Simulation summary

[r²SCAN] magnesium manganese tantalum oxide Mg2Mn2Ta2O9 [#165]: bulk modulus = 162 GPa
[r²SCAN+rVV10] Al5Sb3Te3 (101) surface [#8]: surface formation energy = 0.7 J/m^2
[r²SCAN] monazite-type LaO4V: mean atomic volume = 14 Å^3/atom; vs experiment: volume = 13.90 Å³/atom (293 K, diffraction)
[r²SCAN] Fe8Al [R-3]: E_f = -0.1 eV atom⁻¹
[r²SCAN] scandium zirconium oxide Sc2ZrO5 [#36]: E_f = -3.8 eV atom⁻¹
[r²SCAN] cesium thallium iodide Cs3Tl2I7 [#139]: computed band gap = 0.0 eV
[r²SCAN+rVV10] thallium lead tungsten oxide Tl2PbW2O8 [#166]: CB to CB+1 separation ΔE at the CBM k-point = 0.85 eV, smallest energy separation to the next band among states near the valence band maximum = 0.15 eV, mh* along the lightest direction = 1.72 m0, hole effective mass in the heaviest direction = 4.97 m0, abs(Ev↑ − Ev↓) = 0.00 eV, splitting between the top two valence bands at the VBM = 0.35 eV
[r²SCAN] Ca2Al3Sn [R-3m], (10-17) surface: E_vac − EF = 3.4 eV
[r²SCAN] In2S4Si [#12]: total magnetic moment per atom = 0.0 μB per atom
[a fit to the RPA's screening (on r²SCAN's bands)] 1T-ZrSe2 [P-3m1]: range-separation parameter of the model dielectric function = 1.24 Å⁻¹
[r²SCAN+D4] hafnium telluride Hf3Te2 [#139]: total magnetic moment per atom = 0.0 μB per atom
[r²SCAN+rVV10] Cu2MgO3 [Pmmn]: G-modulus = 68 GPa, modulus of elasticity in tension = 172 GPa
[HSE06] In2S2Se [#109]: computed minimum direct energy gap = 2.71 eV, computed SOC-corrected band gap = 2.65 eV, crystallographic density Dx = 3.90 g/cm3, E_compound − E_competing phases = 17 meV/atom
[r²SCAN+rVV10] Ag2GeSrTe4 [#23]: G-modulus = 13 GPa, modulus of elasticity in tension = 34 GPa
[r²SCAN] manganese niobium molybdenum oxide MnNb8Mo3O32 [#1]: E_f = -2.5 eV atom⁻¹
[r²SCAN+rVV10] KO6SbTe [#188]: E_f = -1.5 eV atom⁻¹